Computed values

Task: estimate the PBE result for Ba3 Ge1 O5 [I4/mcm, #140] ((001) plane strained biaxially by +1%).
Answer: atomic volume 18.1 A^3/atom

Task: estimate the Stillinger-Weber (force field) result for Cd2SSe [P-4m2] (-1.5% biaxial strain in the (001) plane).
Answer: atomic volume 25.7 A^3/atom

Task: estimate the GFN1-xTB (tight binding) result for wurtzite InP [P63mc, #186].
Answer: atomic volume 26.7 A^3/atom
In experiments on InP (F-43m), the volume is 25.41 Å³/atom (diffraction).

Q: What does PBE give for hafnium titanium oxide (HfTiO4) [P21/m, #11]?
A: The atomic volume is 11.9 A^3/atom.